DFT results

GGA-PBEsol run on monoclinic ordered ZrSi0.25Ge0.75 (Pm) finished: density of electronic states g(E) within roughly 0.4 eV on either side of the Fermi level = 0.308 states/eV per atom, ω_max(Γ) of the simulation cell = 346.5 cm-1, enthalpy of mixing ΔH_mix from the Pnma end members ZrSi and ZrGe = 3.944 meV per atom
TPSS run on cubic perovskite BaNbO3 (Pm-3m) finished: density of electronic states g(E) within roughly 0.4 eV on either side of the Fermi level = 0.251 states/eV per atom
HISS run on orthorhombic Hf3C (Immm) finished: density of electronic states g(E) within roughly 0.4 eV on either side of the Fermi level = 0.509 states/eV per atom, ω_max(Γ) of the simulation cell = 633.6 cm-1
GGA-PBEsol run on orthorhombic Zn2Pd3Cd3 (Immm) finished: density of electronic states g(E) within roughly 0.4 eV on either side of the Fermi level = 0.272 states/eV per atom, Hill-averaged shear modulus GH = 42.82 GPa, Young's modulus E in the Hill approximation = 115.4 GPa, ω_max(Γ) of the simulation cell = 192.2 cm-1, Poisson's ratio (Hill) = 0.347, polycrystalline P-wave velocity = 4.219 km/s
HISS run on tetragonal Cr4Ti4C3N (I4mm) finished: density of electronic states g(E) within roughly 0.4 eV on either side of the Fermi level = 0.245 states/eV per atom
r²SCAN run on orthorhombic InTl3La6 (Pmm2) finished: density of electronic states g(E) within roughly 0.4 eV on either side of the Fermi level = 0.934 states/eV per atom, ω_max(Γ) of the simulation cell = 127.5 cm-1, enthalpy of mixing ΔH_mix from the Immm end members La3In2 and La3Tl2 = 1.587 meV per atom
AM05 run on W2InGaO8 (Imm2), at 1.5 GPa finished: density of electronic states g(E) within roughly 0.4 eV on either side of the Fermi level = 0.444 states/eV per atom
LDA+SOC run on hexagonal ordered LaZn1.5Cd0.5 (P-6m2) finished: density of electronic states g(E) within roughly 0.4 eV on either side of the Fermi level = 0.924 states/eV per atom
LDA run on B2 PdAl (Pm-3m) finished: density of electronic states g(E) within roughly 0.4 eV on either side of the Fermi level = 0.316 states/eV per atom
r²SCAN+D3(BJ) run on tetragonal Ag4Se3 (I4_1/amd) finished: density of electronic states g(E) within roughly 0.4 eV on either side of the Fermi level = 0.350 states/eV per atom
PBEsol+SOC run on trigonal V3WS6Te2 (P3m1) finished: density of electronic states g(E) within roughly 0.4 eV on either side of the Fermi level = 0.446 states/eV per atom, largest on-site spin moment = 0.788 μB, maximum absolute m_orb over all atomic sites = 0.003 μB
MS2 run on tetragonal AgPtZr4 (P4/mmm) finished: density of electronic states g(E) within roughly 0.4 eV on either side of the Fermi level = 0.625 states/eV per atom
r²SCAN run on orthorhombic TiTe (Pnma) finished: density of electronic states g(E) within roughly 0.4 eV on either side of the Fermi level = 0.688 states/eV per atom, ω_max(Γ) of the simulation cell = 249.7 cm-1
WC run on monoclinic InPt5 (P2/m) finished: density of electronic states g(E) within roughly 0.4 eV on either side of the Fermi level = 0.852 states/eV per atom
r²SCAN+SOC run on monoclinic CuGe2As3 (Cm) finished: density of electronic states g(E) within roughly 0.4 eV on either side of the Fermi level = 0.109 states/eV per atom
HSE06 run on trigonal Al2VTi5C4 (P3m1) finished: density of electronic states g(E) within roughly 0.4 eV on either side of the Fermi level = 0.264 states/eV per atom
TM run on orthorhombic Sn2Nb3Hf (Amm2) finished: density of electronic states g(E) within roughly 0.4 eV on either side of the Fermi level = 0.694 states/eV per atom, enthalpy of mixing ΔH_mix from the I4/mmm end members Nb2Sn and Hf2Sn = 17.64 meV per atom
LDA run on tetragonal Al4Ir6VTa (I4/mmm) finished: density of electronic states g(E) within roughly 0.4 eV on either side of the Fermi level = 0.368 states/eV per atom
LDA run on orthorhombic GaInMo2O8 (Imm2) finished: density of electronic states g(E) within roughly 0.4 eV on either side of the Fermi level = 0.434 states/eV per atom, spin polarization near EF = 19.18 %, largest on-site spin moment = 0.826 μB
GGA-PBEsol run on rhombohedral AlRu (R-3m) finished: density of electronic states g(E) within roughly 0.4 eV on either side of the Fermi level = 0.774 states/eV per atom, Hill-averaged shear modulus GH = 115.2 GPa, Young's modulus E in the Hill approximation = 294.4 GPa, elastic tensor component C11 = 387.6 GPa, elastic tensor component C12 = 145.3 GPa, elastic tensor component C13 = 129.9 GPa [experiment: AlRu (Pm-3m): shear modulus 106 GPa (polycrystal, experimental column of Table 8), Young's modulus 271 GPa (polycrystal, experimental column of Table 8)]
HSE06 run on orthorhombic CuLa2Mg3 (Pmm2) finished: density of electronic states g(E) within roughly 0.4 eV on either side of the Fermi level = 0.683 states/eV per atom
LDA run on 1T-CrSe2 finished: density of electronic states g(E) within roughly 0.4 eV on either side of the Fermi level = 0.631 states/eV per atom, spin polarization near EF = 69.25 %, largest on-site spin moment = 2.809 μB
r²SCAN run on Nb4CN3 (Fmm2) finished: density of electronic states g(E) within roughly 0.4 eV on either side of the Fermi level = 0.360 states/eV per atom, ω_max(Γ) of the simulation cell = 637.1 cm-1, enthalpy of mixing ΔH_mix from the P-6m2 end members NbN and NbC = -28.65 meV per atom
LDA run on trigonal Mo3TaS4Se2Te2 (P3m1) finished: density of electronic states g(E) within roughly 0.4 eV on either side of the Fermi level = 0.363 states/eV per atom